{"compound": "GeSe2", "space_group": "I-42d", "system": "Pb substituting for Ge, 1 in 10", "experimental value": "undoped GeSe2 (amorphous, glass): optical gap 2.24 eV (approximate)", "method": "DFT (PBEsol)", "calculated largest gap near E_F [eV]": 0.838, "calculated E_gap (HOMO-LUMO) [eV]": 0.838}
{"compound": "Sr2SnO4", "space_group": "P4_2/ncm, tetragonal", "system": "point defect Lu_Sn, 1 in every 4 substituted", "experimental value": "undoped Sr2SnO4 (Cmce): optical gap 4.6 eV (roughly, at an unstated temperature, by optical absorption)", "method": "HSE06 hybrid DFT", "calculated largest gap near E_F [eV]": 3.509, "calculated E_gap (HOMO-LUMO) [eV]": 0.772, "net magnetic moment of the simulation cell (spin only) [μB]": 1, "largest single-site spin moment (m_max) [μB]": 0.349}
{"compound": "ordered Ga0.5Al0.5As0.125Sb0.875", "space_group": "Cm, monoclinic", "system": "point defect Cd_Ga (site 2 of 4), 25% Cd-doped", "method": "HSE06 hybrid DFT", "calculated largest gap near E_F [eV]": 0.445, "calculated E_gap (HOMO-LUMO) [eV]": 0.000}
{"compound": "In3GaAl2As6", "space_group": "Pm, monoclinic", "method": "r²SCAN+D3(BJ)-ATM", "calculated largest gap near E_F [eV]": 0.894, "calculated E_gap (HOMO-LUMO) [eV]": 0.894}
{"compound": "1T-SnS2", "system": "point defect Ge_Sn, 1 in every 9 substituted", "experimental value": "undoped SnS2 (P-3m1): band gap 2.28 eV (single crystal, 300 K, indirect, XPS and IPES)", "method": "BEEF-vdW", "calculated largest gap near E_F [eV]": 1.450, "calculated E_gap (HOMO-LUMO) [eV]": 1.450}
{"compound": "Mg2CdHgSe4", "space_group": "P3m1", "system": "In substituting for Cd, 1 in 4", "method": "HSE06 hybrid DFT", "calculated largest gap near E_F [eV]": 1.109, "calculated E_gap (HOMO-LUMO) [eV]": 0.000}
{"compound": "CaP2N4", "space_group": "Cc, monoclinic", "method": "DD-RSH-CAM", "calculated largest gap near E_F [eV]": 6.171, "calculated E_gap (HOMO-LUMO) [eV]": 6.171}
{"compound": "ordered Mg0.2Hg0.2Zn0.6Te", "space_group": "Cm, monoclinic", "system": "point defect Mg_Zn^{0} (site 2 of 3), 30 atoms per supercell", "method": "HSE06 hybrid DFT", "calculated largest gap near E_F [eV]": 1.413, "calculated E_gap (HOMO-LUMO) [eV]": 1.413}
{"compound": "K2CuBr3", "space_group": "Pnma, orthorhombic", "method": "HSE06 hybrid DFT", "calculated largest gap near E_F [eV]": 3.636, "calculated E_gap (HOMO-LUMO) [eV]": 3.636}
{"compound": "SrGeN2", "space_group": "P21/c", "system": "neutral N vacancy (3-fold site), 32-atom cell", "method": "HSE06 hybrid DFT", "calculated largest gap near E_F [eV]": 1.222, "calculated E_gap (HOMO-LUMO) [eV]": 1.023, "net magnetic moment of the simulation cell (spin only) [μB]": 1, "largest single-site spin moment (m_max) [μB]": 0.114}
{"compound": "NaBiF6", "space_group": "R-3", "method": "r2SCAN meta-GGA", "calculated largest gap near E_F [eV]": 5.373, "calculated E_gap (HOMO-LUMO) [eV]": 3.922}
{"compound": "RaSr3S4", "space_group": "Cmmm, orthorhombic", "method": "HSE06 hybrid DFT", "calculated largest gap near E_F [eV]": 3.330, "calculated E_gap (HOMO-LUMO) [eV]": 3.330}
{"compound": "ordered MoS1.5Se0.5", "space_group": "P-6m2, hexagonal", "system": "point defect Se_Mo^{0} (site 2 of 3), 36 atoms per supercell", "experimental value": "MoS1.5Se0.5 (alloy, P63/mmc): optical gap 1.79 eV (1 layer, photoluminescence)", "method": "HSE06 hybrid DFT", "calculated largest gap near E_F [eV]": 0.220, "calculated E_gap (HOMO-LUMO) [eV]": 0.000}
{"compound": "YTlP2Se6", "space_group": "P21", "system": "neutral Se vacancy (site 5 of 6), 40-atom cell", "method": "DSH", "calculated largest gap near E_F [eV]": 2.468, "calculated E_gap (HOMO-LUMO) [eV]": 2.468}
{"compound": "In2Ga2Al3Sb7", "space_group": "Imm2, orthorhombic", "method": "HSE06 hybrid DFT", "calculated largest gap near E_F [eV]": 1.124, "calculated E_gap (HOMO-LUMO) [eV]": 1.124}
{"compound": "Ag2CdO4", "space_group": "C2/c, monoclinic", "system": "point defect Hg_Cd, 1 in every 4 substituted", "method": "evGW@r²SCAN", "calculated largest gap near E_F [eV]": 2.177, "calculated E_gap (HOMO-LUMO) [eV]": 2.177}
{"compound": "Ga4Al3N7", "space_group": "Cm", "system": "In substituting for Ga (site 4 of 4), 1 in 8", "method": "GW (G0W0@r²SCAN)", "calculated largest gap near E_F [eV]": 3.843, "calculated E_gap (HOMO-LUMO) [eV]": 3.843}
{"compound": "chalcopyrite-type CuPN2", "system": "point defect Bi_Cu, 1 in every 8 substituted", "method": "r2SCAN meta-GGA", "calculated largest gap near E_F [eV]": 1.183, "calculated E_gap (HOMO-LUMO) [eV]": 0.034}
{"compound": "Cd7ZnS8", "space_group": "Imm2", "system": "Hg substituting for Cd (site 3 of 4), 1 in 14", "method": "evGW0@r²SCAN", "remark": "doubtful: the step to a band edge, which was taken from another method's bands, may not hold here", "calculated largest gap near E_F [eV]": 0.749, "calculated E_gap (HOMO-LUMO) [eV]": 0.749}
{"compound": "LiHg2AlSe4", "space_group": "I-4, tetragonal", "system": "point defect Al_i^{0}, 40 atoms per supercell", "method": "HSE06 hybrid DFT", "calculated largest gap near E_F [eV]": 1.080, "calculated E_gap (HOMO-LUMO) [eV]": 0.000}
{"compound": "ordered MgHf0.5Ti0.5N2", "space_group": "P2/m, monoclinic", "method": "DD-r²SCANH", "calculated largest gap near E_F [eV]": 1.549, "calculated E_gap (HOMO-LUMO) [eV]": 1.549}
{"compound": "CdZn5S3Se3", "space_group": "R3, rhombohedral", "method": "PBEsol+U", "calculated largest gap near E_F [eV]": 1.298, "calculated E_gap (HOMO-LUMO) [eV]": 1.298}
{"compound": "Mg5Zn3O8", "space_group": "F222", "system": "neutral F interstitial, 32-atom cell", "method": "HSE06 hybrid DFT", "calculated largest gap near E_F [eV]": 3.144, "calculated E_gap (HOMO-LUMO) [eV]": 3.144, "net magnetic moment of the simulation cell (spin only) [μB]": 1, "largest single-site spin moment (m_max) [μB]": 0.663}
{"compound": "RbLiTeCl6", "space_group": "P312, trigonal", "method": "HSE06 hybrid DFT", "calculated largest gap near E_F [eV]": 3.900, "calculated E_gap (HOMO-LUMO) [eV]": 3.900}